DFT results

Ca4TeSF4 (C2/m) by r2SCAN+D3(BJ)-ATM => average ε_∞ 3.462, isotropically averaged refractive index n(λ → ∞) 1.861
Cd3ZnSeTe3 (Pmm2) by PBEsol (remark: doubtful) => total (electronic + ionic) dielectric constant 11.9
Ru4Hf3Si (Im-3m) by HSE06 (remark: doubtful: it includes the strain energy of another functional's geometry) => mixing enthalpy with respect to Pm-3m RuSi and Pm-3m RuHf -3.754 meV/atom
ordered Ba0.5Ca0.5IrGe3 (Amm2), at 12 GPa by LDA => calculated bandgap energy 0.00 eV
ordered NdNiGe0.5Si0.5 (P-6m2) by mBEEF => density of states within about 0.2 eV of the Fermi energy 1.841 states/eV per atom, spin polarisation near the Fermi level 49.96 %, maximum atom-resolved spin moment 3.065 Bohr magnetons
Au4CuSi (P4/mmm) by HISS => V/N 17.7 Å^3/atom
MgCd2Se3 (Cc) by PBEsol => max. Γ phonon freq. (computed cell) 282.7 cm⁻¹, mixing enthalpy with respect to F-43m CdSe and F-43m MgSe 1.812 meV/atom
PtPdCoNi (Imma) by PBEsol+SOC => calculated bandgap energy 0.00 eV
CsSrCO3F (P-6m2), +1.5% biaxial strain in the (11-20) plane, other dimensions held by PBEsol => strain energy E_s 2.568 meV/atom, direction-averaged in-plane stress σ_ip (positive for tension) 1.524 GPa
AlClBrI (P21/m) by r2SCAN+D3(BJ) => V/N 35.9 Å^3/atom
InGa4As5 (R3m) by r²SCAN => hole effective mass (harmonic mean over directions) 0.112 mₑ
α-As2Te3 (C2/m), +1% biaxial strain in the (001) plane by rVV10 => V/N 30.7 Å^3/atom [experimental value: unstrained As2Te3 (C2/m): volume 28.35 Å³/atom (300 K, diffraction)]